Computed values

CuPt-ordered InAlP₂ [R3m, rhombohedral], at 1.5 GPa; rVV10; calculated electronic band gap: 1.3 eV [experimental value: In0.5Al0.5P (zincblende random alloy, F-43m): smallest direct gap = 2.6 eV (film, low-temperature optical absorption)]
TiRu₂ [Cmcm, orthorhombic]; MACE-MPA-0 (machine-learned potential); heat of formation: -0.3 eV atom⁻¹